Computed values

GGA-PBEsol run on Bi2La2Cs2S (I4/mmm) finished: V/N = 42.2 Å3/atom
N12 run on Zn2AgZr (Fm-3m) finished: V/N = 16.6 Å3/atom
GGA-PBEsol run on In2Pd2AgAu (P3m1) finished: V/N = 17.1 Å3/atom
r²SCAN run on PbCaSrBaSe4 (P1) finished: V/N = 30.9 Å3/atom
PBEsol+D3 run on NaBrF2 (R-3m), at 10 GPa finished: V/N = 14.7 Å3/atom
GGA-PBEsol run on BiGa2Sb (P-4m2), P-4m2 configuration, 17% heteroatomic pairs finished: V/N = 30.1 Å3/atom
GGA-PBEsol run on MoCo5 (Cmmm), +3% biaxial strain in the (100) plane finished: V/N = 11.1 Å3/atom
PET-OMat-S (machine-learned potential) run on L21 SnCuNi2 finished: V/N = 13.3 Å3/atom; vs observed: volume 13.05 Å³/atom (diffraction)
rev-vdW-DF2 run on CdPb2I6 (P-31m) finished: V/N = 40.7 Å3/atom
MACE-MPA-0 (machine-learned potential) run on CrZr4S4 (I4/m) finished: V/N = 19.2 Å3/atom
PET-OMAD-S (machine-learned potential) run on Bi2O3 (P-42_1c), (001) biaxial strain, ε = -1% finished: V/N = 16.4 Å3/atom; vs observed: unstrained Bi2O3 (P-421c): volume 16.88 Å³/atom (diffraction)
revTPSS run on HfN (F-43m) finished: V/N = 14.6 Å3/atom; vs observed: HfN (Fm-3m): volume 11.53 Å³/atom (diffraction)
rev-vdW-DF2 run on CCl4 (Fdd2) finished: V/N = 25.7 Å3/atom
r²SCAN run on Nb3Sb (Pm-3n), under uniaxial strain of -1% in the [001] direction finished: V/N = 18.3 Å3/atom; vs observed: unstrained Nb3Sb (Pm-3n): volume 18.19 Å³/atom (diffraction)
GGA-PBEsol run on MnCr4AgSe8 (F-43m), (001) biaxial strain, ε = -0.8% finished: V/N = 20.5 Å3/atom
MACE-MPA-0 (machine-learned potential) run on Bi4Ca4O8IBr3 (Cm), (010) biaxial strain, ε = -0.5% finished: V/N = 21.2 Å3/atom
LDA run on MgTiIrAl (F-43m) finished: V/N = 14.5 Å3/atom
optPBE-vdW run on GaRh (P2_13), (001) biaxial strain, ε = +1% finished: V/N = 14.7 Å3/atom; vs observed: unstrained GaRh (Pm-3m): volume 13.55 Å³/atom (diffraction)
r2SCAN+D3(BJ) run on Sn3Hf2Te10 (C2/m) finished: V/N = 32.3 Å3/atom
r2SCAN+D3(BJ) run on C6H5N3OS (P2_1), pressurized to 2 GPa finished: V/N = 9.3 Å3/atom; vs observed: C6H5N3OS (P21) at ambient pressure: volume 10.86 Å³/atom (diffraction)
rev-vdW-DF2 run on IrRuSc4 (I422), pressurized to 4 GPa finished: V/N = 19.0 Å3/atom
vdW-DF3-opt1 run on AsNS2F6 (C2/m), pressurized to 2 GPa finished: V/N = 14.0 Å3/atom
PET-OMat-S (machine-learned potential) run on In2AuCuPd6 (P-1), (001) biaxial strain, ε = -0.8% finished: V/N = 16.1 Å3/atom
r²SCAN run on YSiGe (P6_3/mmc) finished: V/N = 20.4 Å3/atom